Computed values

formula, symmetry, system, method, calculated band gap [eV], lab value
Hg3(AsO4)I, R3, -, HSE06+D3, 2.61, -
Pt2ZrS6, P-31m, -, HSE06, 1.97, -
K3TeF, Pm-3m, -, DD-r2SCANH with spin-orbit coupling, 4.50, -
RbNiF4, P4/mbm, -, r2SCAN+U, 1.34, -
Tl4SnS4, P-42_1c, -, HSE06, 1.62, Tl4SnS4 (P21/c): band gap 1.31 eV
NbO2Br, Ama2, -, HSE06, 2.65, -
KBrF4, I4/mcm, -, HSE06, 5.10, -
TlCuTe, Pnma, -, r2SCAN, 0.38, -
Li2SnSe3, P6_322, -, HSE06, 0.00, -
Li4Rh2GaPb, I-42d, -, PBE, 0.00, -
IrTe6Br3, R-3c, -, HSE06, 1.67, -
Al6Si4C7N2, R-3m, NSP calculation, r2SCAN, 0.00, -
NaAuSb, Pnma, -, PBE0, 0.00, -
SiC, Cmc2_1, -, HSE06, 3.26, "SiC (4H polytype, P63mc): band gap 3.26 eV"
HgPdS2, I4_1/a, -, HSE06, 1.41, -
TlPdF3, P6_3/mmc, -, HSE06, 3.78, -